Computed values

With PBE+D3(BJ), we obtain for TiSSe (space group P$\bar{6}$m2, No. 187) (remark: doubtful) an average DOS within approximately ±0.2 eV of the Fermi level of 0.354 states/eV per atom.
With LDA, we obtain for TiSiC$_2$ (space group P3m1, No. 156) (+2.4% biaxial strain in the (0001) plane) a computed E$_g$ of 1.08 eV.
With PBEsol, we obtain for Zn$_2$VSc (space group P4/mmm, No. 123) (+2.4% shear strain between [100] and [001]) a mean nearest-neighbour (NN) spacing of 2.670 Å, a shortest V nearest-neighbour distance of 2.622 Å and a distance from V to its farthest first-shell neighbor of 2.658 Å.
Calculations on In$_2$O (space group Pn$\bar{3}$m, No. 224) with PBE yield a DOS(E$_F$) of 0.474 states/eV per atom.
Calculations on rhombohedral NbKO$_3$ (space group R3m, No. 160) with HSE06@PBE yield a computed E$_g$ of 4.28 eV.
With PBEsol, we obtain for Zn$_3$As$_2$ (space group Pn$\bar{3}$m, No. 224) (at 6 GPa) a cell volume per atom of 18.5 Å3/atom. Measurements on Zn3As2 (Pn-3m) at ambient pressure find a volume of 19.61 Å³/atom (diffraction).
With SevenNet-l3i5 (machine-learned potential), we obtain for BaTiO3 (space group Amm2) (+1% biaxial strain in the (001) plane) a cell volume per atom of 13.8 Å3/atom. In the lab, unstrained BaTiO3 (Amm2) shows a volume of 12.87 Å³/atom (diffraction).
Calculations on MgSiAs$_2$ (space group Pna2$_1$, No. 33) with HSE06@PBE yield a computed E$_g$ of 2.04 eV. Experimentally, MgSiAs2 (I-42d) has an optical gap of 1.83 eV (at an unstated temperature).
Calculations on GaTlAs$_2$ (space group P4/mmm, No. 123) with PBEsol yield an average DOS within approximately ±0.2 eV of the Fermi level of 0.386 states/eV per atom and an average electron speed at the Fermi level of 8.761 10⁵ m/s.
With PET-MAD-S 1.6 (machine-learned potential), we obtain for CuLi$_2$TeS$_3$I (space group Cm, No. 8) a polycrystalline shear modulus in the Voigt-Reuss-Hill approximation of 9.61 GPa and an E$_{VRH}$ of 26.00 GPa.
Calculations on L10 PtFe (space group P4/mmm, No. 123) (+1% biaxial strain in the (001) plane) with SevenNet-0 (machine-learned potential) (remark: without LO-TO splitting) yield an ω$_{max}$(Γ) of 143 1/cm.
Calculations on a sheet of ZrTiSe4 (+1% biaxial strain in its plane) with LDA yield a WF of 5.54 eV.
With PBE, we obtain for NiRu$_2$ (space group P6$_3$/mmc, No. 194) an average DOS within approximately ±0.2 eV of the Fermi level of 1.129 states/eV per atom.
Calculations on Zn$_3$Hg$_2$SeTe$_4$ (space group Imm2, No. 44) (+3% biaxial strain in the (001) plane) with PET-OMat-S (machine-learned potential) yield a cell volume per atom of 31.8 Å3/atom.
With PBEsol, we obtain for Co$_6$HfGe$_6$ (space group P6/mmm, No. 191) (+2% uniaxial strain along [11-20]) an average lateral strain of -0.423 %.
Calculations on SiGe (space group Ama2, No. 40) (-2% uniaxial strain along [010]) with GFN1-xTB (tight binding) yield an elastic strain energy of 2.208 meV atom⁻¹ and a uniaxial normal stress (compression negative) of -1.495 GPa.
Calculations on Sn$_2$SSe (space group R$\bar{3}$m, No. 166) (-2% biaxial strain in the (10-10) plane) with LDA yield a cell volume per atom of 23.9 Å3/atom.
With PBE, we obtain for Sc5Cr2B2C5 (space group Cmmm) a cell parameter a of 7.665 Å, a lattice constant b of 14.00 Å and a cell parameter along the c axis of 3.193 Å.
With vdW-DF-C09, we obtain for InSi2SbO8 (space group I-4m2) a hole effective mass (harmonic mean over directions) of 2.724 mₑ.
Calculations on In$_2$Cd$_3$GeO$_8$ (space group Cm, No. 8) (+1.5% biaxial strain in the (001) plane) with revPBE+D3(BJ) yield a computed E$_g$ of 0.31 eV.
With MS2, we obtain for GeSnO$_2$ (space group P4mm, No. 99) (remark: doubtful: it includes the strain energy of another functional's geometry) an E$_{form}$ of -1.16 eV per atom.
Calculations on SnMg$_2$SiP$_4$ (space group C2, No. 5) with PBE yield an E$_{form}$ of -0.38 eV per atom.
Calculations on CrVO4-type FePO$_4$ with PBE (remark: doubtful: the average over energy may be far from the value at the Fermi level itself, and can even change the other way) yield an average DOS within approximately ±0.4 eV of the Fermi level of 0.225 states/eV per atom and a near-E$_F$ spin polarization of -16.04 %.
With LDA, we obtain for Co$_2$IrRu (space group C2/m, No. 12) (-1.6% uniaxial strain along [010]) an average DOS within approximately ±0.2 eV of the Fermi level of 1.432 states/eV per atom, an average electron speed at the Fermi level of 3.345 10⁵ m/s, a near-E$_F$ spin polarization of -6.88 % and a highest spin magnetic moment among all atomic sites of 1.209 μB.
With r2SCAN, we obtain for Ti$_2$SnPb$_3$O$_9$ (space group Pmm2, No. 25) (remark: doubtful) a hole effective mass (harmonic mean over directions) of 0.578 mₑ.
Calculations on CuFeLi2O4 (space group I-4m2, tetragonal) with r2SCAN yield a computed E$_g$ of 0.00 eV.
Calculations on Al$_2$AsSb (space group R3m, No. 160) (+0.75% biaxial strain in the (0001) plane) with PBE+D3(BJ) yield a computed E$_g$ of 0.44 eV.
With r2SCAN, we obtain for half-Heusler ErNiSb (space group F-43m) (-2.25% biaxial strain in the (001) plane, other dimensions held) a magnetic moment of 1.00 μB/atom.
Calculations on SnSiO4 (space group P63mc) (on the lattice of GeSiO4) with HSE03 yield a computed minimum direct energy gap of 5.782 eV.
Calculations on NiFe$_5$ (space group C2/m, No. 12) (+2.4% uniaxial strain along [010]) with PBEsol yield a cell volume per atom of 11.1 Å3/atom.
Calculations on Zr$_2$N (space group P4$_2$/mnm, No. 136) (at 4 GPa) with PET-MAD-S 1.6 (machine-learned potential) yield a cell volume per atom of 15.8 Å3/atom.
Calculations on Zn$_2$PCl (space group P$\bar{6}$m2, No. 187) with LDA yield a c$_{44}$ of 28.84 GPa.